{"formula": "LiC", "sg": "No. 71", "experiment": "formation enthalpy -59.4 kJ/mol for Li2C2 (give or take 0.022, at 298 K, from the heat of hydrolysis)", "xc": "DFT (PBE)", "formation enthalpy [eV/atom]": 0.00}
{"formula": "Rh₃TlPb₂", "sg": "No. 191", "xc": "r2SCAN meta-GGA", "formation enthalpy [eV/atom]": -0.13}
{"formula": "CsInBr3", "sg": "P-3m1", "xc": "r2SCAN+rVV10", "formation enthalpy [eV/atom]": -1.38}
{"formula": "Li₃B₁₃N₁₄", "sg": "No. 6", "xc": "r2SCANh", "magnetic moment per atom [μB per atom]": 0.00}
{"formula": "CuMnWS4", "sg": "P-42c", "xc": "r2SCAN meta-GGA", "magnetic moment per atom [μB per atom]": 0.00}
{"formula": "Pd₃HgSn₈", "sg": "No. 221", "xc": "r2SCAN meta-GGA", "B0 [GPa]": 74}
{"formula": "MgIn2Se4", "sg": "Fd-3m", "xc": "HSE06 hybrid DFT", "computed Eg (direct) [eV]": 1.83}
{"formula": "BeSiO₃", "sg": "No. 39", "xc": "r2SCAN, harmonic", "r2SCAN frequency of the lowest optical mode at Γ (negative values denote imaginary frequencies) [1/cm]": 127, "highest q = 0 phonon frequency from the analytic part of the r2SCAN dynamical matrix [1/cm]": 1115, "ω_min at cell-doubling q-points (r2SCAN, negative if imaginary) [1/cm]": 68, "largest imaginary phonon frequency (r2SCAN, given as negative, 0 if none) [1/cm]": 0, "maximum phonon wavenumber at the r2SCAN level [1/cm]": 1192, "first moment of the normalized r2SCAN phonon density of states [1/cm]": 580}
{"formula": "Li₂LaTe₂", "sg": "No. 139", "xc": "DFT (PBE)", "mass per unit volume [g/cc]": 5.45, "energy above the convex hull of competing phases [meV per atom]": 94, "atomization energy per atom [eV/atom]": 3.63, "density of states at the Fermi energy [per eV per atom]": 0.40}
{"formula": "antifluorite K2ReCl6", "sg": "Fm-3m", "experiment": "density 3.34 g/cm³ (298 K)", "xc": "r2SCAN+rVV10", "mass per unit volume [g/cc]": 3.45, "atomization energy per atom [eV/atom]": 3.60}
{"formula": "cesium lithium tungstate (CsLiWO₄)", "sg": "No. 82", "xc": "DFT (PBE)", "volume [Å³/atom]": 21.5}
{"formula": "yttrium scandate (YScO₃)", "sg": "No. 161", "experiment": "YScO3 (amorphous): band gap 6.0 eV (film)", "xc": "r2SCAN meta-GGA", "computed Eg [eV]": 5.14}